compound & symmetry & system & method & remark & result & experiment \\
\hline
LiCuMnGeO4 & I-4 & - & r²SCAN+U & the magnetic order is undecided & max. atomic moment 4.06 μ_B; μ_0M_s 0.00 T; min(E$_{non}$-FM) − E$_{FM}$ -0.3 meV per magnetic atom & - \\
TiCu$_3$Si$_3$ & Pmn2$_1$, orthorhombic & - & r2SCAN & - & mass density 5.70 g/cc; ΔE vs. competing phases 223 meV per atom; cohesive energy E$_c$ 4.39 eV per atom; density of states at the Fermi level 0.33 per eV per atom & - \\
Ba$_8$V$_7$O$_{22}$ & C2/m, monoclinic & - & r²SCAN+U & - & mass density 5.42 g/cc; ΔE vs. competing phases 0 meV per atom & - \\
BiNbSb$_2$Te$_6$ & P$\bar{1}$, triclinic & - & r²SCAN+rVV10 & - & max. atomic moment 0.26 μ_B; μ_0M_s 0.00 T; magnitude of the spin polarization at the Fermi level 0.00 %; min(E$_{non}$-FM) − E$_{FM}$ -5 meV per magnetic atom & - \\
Au$_5$BO$_4$ & P1, triclinic & - & r2SCAN & - & calculated E$_g$ 0.0 eV & - \\
HfPtAl & F$\bar{4}$3m, cubic & (210) slab & r2SCAN & - & surface energy per unit area 1.6 J m-2 & - \\
MgScVS$_4$ & Cm, monoclinic & - & r²SCAN+rVV10 & - & total magnetic moment per atom 0.3 μB/atom & - \\
CuAsF$_5$ & P$\bar{1}$, triclinic & - & r²SCAN+rVV10 & - & calculated E$_g$ 2.0 eV & - \\
SrTeF$_6$ & Fdd2, orthorhombic & - & r2SCAN & - & mass density 4.13 g/cc; ΔE vs. competing phases 21 meV per atom; cohesive energy E$_c$ 4.15 eV per atom & - \\
Sc$_3$Ni$_5$Cu$_7$Cd$_3$ & P3m1, trigonal & - & r2SCAN & - & ΔH$_f$ -0.3 eV per atom & - \\
Cu3AsTe4 & I-42m & (211) surface & r²SCAN+rVV10 & - & surface energy per unit area 0.5 J m-2 & - \\
Ag7Mg7Fe3AlO3F27 & P3 & - & r²SCAN+U & the magnetic order is undecided & total magnetic moment per atom 0.1 μB/atom & - \\
FeSiP & P4/nmm, tetragonal & - & r2SCAN & - & ΔH$_f$ -0.1 eV per atom & - \\
Al$_2$MoSe$_4$ & P1, triclinic & - & r²SCAN+rVV10 & - & ΔE vs. competing phases 57 meV per atom & - \\
NdCoSi & I4$_1$md, tetragonal & (100) slab & r2SCAN & - & surface energy per unit area 1.4 J m-2 & - \\
Ca$_4$HfAs$_4$ & R3, rhombohedral & - & r2SCAN & - & total magnetic moment per atom 0.0 μB/atom & - \\
Cs$_3$TlSc$_2$Te$_6$ & C2/c, monoclinic & - & HSE06 & - & total magnetic moment per atom 0.0 μB/atom & - \\
Cr$_3$Pt$_4$Ga & Cmmm, orthorhombic & - & r2SCAN & - & mass density 14.40 g/cc; ΔE vs. competing phases 8 meV per atom; cohesive energy E$_c$ 5.03 eV per atom; density of states at the Fermi level 0.54 per eV per atom & - \\
MgFe2O4 & I-43d & - & r2SCAN & - & mean atomic volume 17 A^3/atom & MgFe2O4 (P4122): volume = 9.98 Å³/atom (diffraction) \\
ScNi4P2 & P42/mnm & - & r2SCAN & - & ΔH$_f$ -0.9 eV per atom & - \\
Li$_2$AgSiO$_4$ & Pc, monoclinic & - & r2SCAN & - & max. atomic moment 0.22 μ_B; μ_0M_s 0.00 T; min(E$_{non}$-FM) − E$_{FM}$ -71 meV per magnetic atom & - \\
Hg$_3$AsSe$_4$I & P6$_3$mc, hexagonal & (10$\bar{1}$3) slab & r²SCAN+rVV10 & may be polar & surface energy per unit area 0.4 J m-2 & - \\
ZrNbMn$_2$B$_8$ & P2/m, monoclinic & - & r2SCAN & - & modulus of rigidity (G) 190 GPa; modulus of elasticity 451 GPa & - \\
Ba4Os3O12 & R-3m & (0001) surface & r2SCAN & - & work function Φ 3.2 eV & - \\